Formula & Symmetry & Case & observed & Method & Result \\
\hline
Fe$_2$P & I4/mcm, no. 140 & - & Fe2P (P-62m): ordered moment 2.2 μB (for Fe, the largest, at the site with five P neighbours, by neutron diffraction) & DFT (r2SCAN) & DOS near E$_F$ (about ±0.4 eV) 0.669 states/eV per atom; spin polarization P close to the Fermi level -33.96 %; largest local spin magnetic moment μ$_{spin}$ 1.743 Bohr magnetons \\
ZrCo$_5$NiGe$_6$ & Cmm2, no. 35 & -2% (010) biaxial strain & - & DFT (PBEsol) & DOS near E$_F$ (about ±0.4 eV) 0.697 states/eV per atom; spin polarization P close to the Fermi level 0.54 %; largest local spin magnetic moment μ$_{spin}$ 0.167 Bohr magnetons; average in-plane stress (tensile positive) -8.982 GPa \\